Mg4Te3O (#215) was studied in PBEsol+D3(BJ), where its computed band gap equals 0.00 eV. Within DFT (r2SCAN), In3AuBi4 (I-42m) (on the lattice of In3AuSb4) is found to have a computed band gap of 0.00 eV. BaAuO2 (#12) was studied in HSE03, where its computed band gap equals 0.00 eV. Within DFT (LDA), SrCaZr2O6 (Imm2) is found to have a computed band gap of 3.69 eV. Within TPSS, cubic Na3Sb (uniaxially strained by -0.5% along [001]) is found to have a computed band gap of 0.65 eV. Experiment gives Na3Sb (hexagonal, Na3As type, P63/mmc) a band gap of 1.1 eV (n-type). PbTi2O5 (#59) was studied in GW (G₀W₀@PBE), where its computed band gap equals 4.50 eV. Within DFT-PBEsol, Ba2RuAlO6 (#225) (+3% shear deformation between [110] and [001]) (remark: not the ground state) is found to have a computed band gap of 0.00 eV. BaLaO2Cl (#99) was studied in DD-r2SCANH, where its computed band gap equals 5.77 eV. Within DD-RSH-CAM, ordered Mg0.25Cd0.25Zn0.5O (#65) (+1.5% shear deformation between [010] and [001]) (remark: doubtful: differences from other cells or methods may come from unequal k-meshes, smearings or other settings) is found to have a computed band gap of 3.50 eV. AgInTe2 (#122) (external pressure of 1 GPa) was studied in HISS, where its computed band gap equals 1.44 eV. Experiment gives AgInTe2 (chalcopyrite, I-42d) at ambient pressure a band gap of 0.96 eV. Within DFT (LDA), MgCeSn (I4/mmm) is found to have a computed band gap of 0.00 eV. Within rev-vdW-DF2, Zr2CoIr3In2 (#21) is found to have a computed band gap of 0.00 eV. RbNa2TeF (#123) was studied in hybrid DFT (HSE06), where its computed band gap equals 2.25 eV. SrAg2PbCl6 (#148) (uniaxially strained by +0.75% along [1-100]) was studied in MN12-SX (remark: doubtful: the k-points may have missed a band edge, or a crossing of bands), where its computed band gap equals 4.59 eV. CdHgSeTe (R3m) (+1% biaxial strain in the (0001) plane) was studied in HSE12, where its computed band gap equals 0.46 eV. Y2RuPdZn (#44) was studied in HSEsol, where its computed band gap equals 0.00 eV. Ta2O5 (Cmmm) (+2.4% biaxial strain in the (100) plane) was studied in DD-RSH-CAM+SOC, where its computed band gap equals 4.64 eV. When unstrained Ta2O5 (phase not stated) is measured, the band gap is 4.1 eV (approximate value). Within GW (G₀W₀@r2SCAN), HfZr2GeO8 (#35) is found to have a computed band gap of 4.20 eV. Al4PAs3 (Pmm2) (-3% uniaxial strain along [001]) was studied in GW (G₀W₀@r2SCAN), where its computed band gap equals 2.00 eV. Within r2SCAN+D3(BJ), HfNbSe2Te2 (P-3m1) (on the lattice of HfTiSe2Te2) is found to have a computed band gap of 0.00 eV. YAlWO6 (#149) was studied in hybrid DFT (HSE06), where its computed band gap equals 4.55 eV. Within hybrid DFT (HSE06), In3AsS3 (#8) (uniaxially strained by +1.5% along [001]) is found to have a computed band gap of 1.06 eV. ordered In0.5Ga0.25Al0.25Se (#5) ((001) plane strained biaxially by +3%) was studied in GLLB-SC, where its computed band gap equals 2.26 eV. Within hybrid DFT (HSE06), ordered Mg0.5Cd0.5Se (#115) is found to have a computed band gap of 2.37 eV. TaIrGe (#216) (keeping the TaIrSi lattice) was studied in evGW0@r2SCAN, where its computed band gap equals 1.30 eV. Measurements on unstrained TaIrGe (cubic half-Heusler (LiAlSi-type), F-43m) find a band gap of 1.64 eV (ceramic, 300 K, UV-vis diffuse reflectance). Within r2SCAN0, 4H-SiC (external pressure of 2.5 GPa) is found to have a computed band gap of 4.13 eV. As measured, SiC (4H, P63mc) at ambient pressure has a band gap of 3.28 eV (300 K). Cs2MgH4 (#139) ((100) plane strained biaxially by +2.4%) was studied in HISS, where its computed band gap equals 4.33 eV. NaCaLaBr6 (#143) was studied in HISS, where its computed band gap equals 5.57 eV. MgTaRh2 (#123) was studied in OFR2, where its computed band gap equals 0.00 eV. Within TM, CaZrF6 (#225) (keeping the CaTiF6 lattice) is found to have a computed band gap of 7.32 eV. Within r2SCAN+D3(BJ), Sr2AuP (#225) is found to have a computed band gap of 0.83 eV. Within r2SCAN+SOC, FrCdCl3 (#221) (+1.5% shear deformation between [110] and [001]) is found to have a computed band gap of 2.43 eV.